First-principles data

CuPt-type GaInP2 | DFT-PBEsol (remark: without LO-TO splitting) | highest-frequency Γ mode without LO–TO splitting: 352 cm⁻¹ [lab value: GaInP2 (alloy, F-43m): highest zone-centre phonon = 372 cm⁻¹ (infrared transmission)]
scandium telluride Sc2Te3, nanosheet | SevenNet-l3i5 (machine-learned potential) (remark: without LO-TO splitting) | highest-frequency Γ mode without LO–TO splitting: 229 cm⁻¹
MoS2Se2W (space group P-6m2, #187), +2% axial strain in the [1-100] direction | GFN1-xTB (tight binding) (remark: without LO-TO splitting) | highest-frequency Γ mode without LO–TO splitting: 430 cm⁻¹
indium gallium aluminum antimonide In2GaAlSb4 (space group P3m1, #156) | DFT-PBEsol (remark: without LO-TO splitting) | highest-frequency Γ mode without LO–TO splitting: 307 cm⁻¹
Zn2NBr, sheet, +2% biaxial strain in its plane | DFT-PBE (remark: without LO-TO splitting) | highest-frequency Γ mode without LO–TO splitting: 587 cm⁻¹
GeSi3 (space group C2/m), at 1 GPa | Tersoff (force field) (remark: without LO-TO splitting) | highest-frequency Γ mode without LO–TO splitting: 537 cm⁻¹ [lab value: Si0.75Ge0.25 (diamond-type random alloy, Fd-3m): highest zone-centre phonon = 502 cm⁻¹ (film, 300 K, Raman scattering)]
C2SiTa (space group P6_3mc, #186) | PET-MAD-S 1.6 (machine-learned potential) (remark: without LO-TO splitting) | highest-frequency Γ mode without LO–TO splitting: 780 cm⁻¹
Mo2Nb2S7Se (space group P3m1, #156) | GFN1-xTB (tight binding) (remark: without LO-TO splitting) | highest-frequency Γ mode without LO–TO splitting: 401 cm⁻¹
niobium molybdenum nitride NbMoN2 (space group Pmm2, #25) | MACE-MPA-0 (machine-learned potential) (remark: without LO-TO splitting) | highest-frequency Γ mode without LO–TO splitting: 554 cm⁻¹
CuPt-ordered AlAs2Ga, +1.5% axial strain in the [1-100] direction | DFT-PBE (remark: without LO-TO splitting) | highest-frequency Γ mode without LO–TO splitting: 348 cm⁻¹
AsGa3Sb2 (space group I-4m2, #119), +2.4% axial strain in the [001] direction | DFT-r2SCAN (remark: without LO-TO splitting) | highest-frequency Γ mode without LO–TO splitting: 242 cm⁻¹
titanium nitride TiN, -1.5% biaxial strain parallel to (110) | PET-OMat-S (machine-learned potential) (remark: without LO-TO splitting) | highest-frequency Γ mode without LO–TO splitting: 533 cm⁻¹
InAlP2 (space group P-4m2), +1.6% biaxial strain in the (001) plane | DFT-r2SCAN (remark: without LO-TO splitting) | highest-frequency Γ mode without LO–TO splitting: 403 cm⁻¹
C2Hf2N3Ti3 (space group Cm, #8) | SevenNet-0 (machine-learned potential) (remark: without LO-TO splitting) | highest-frequency Γ mode without LO–TO splitting: 665 cm⁻¹
Ge6Si5Sn (space group C2, #5), +2% biaxial strain parallel to (010) | PET-MAD-S 1.6 (machine-learned potential) (remark: without LO-TO splitting) | highest-frequency Γ mode without LO–TO splitting: 392 cm⁻¹
As3BiGa7N3 (space group R3m, #160) | MACE-MPA-0 (machine-learned potential) (remark: without LO-TO splitting) | highest-frequency Γ mode without LO–TO splitting: 416 cm⁻¹